formula, symmetry, case, observed, method, volume [Å³/atom]
hexagonal MoAl5, P6322, -1% axial strain in the [0001] direction, unstrained MoAl5 (P6322): volume = 15.43 Å³/atom (diffraction), PET-OMat-S (machine-learned potential), 15
monoclinic Li4HgGeO4, C2/m, -, -, DFT-PBEsol, 11
monoclinic ordered WSe1.75Te0.25, Pm, ε_biax = -1.6% in the (001) plane, -, r2SCAN+D3(BJ), 21
rhombohedral ordered Mg0.25Zn0.75Se, R-3m, -, -, DFT-PBE, 20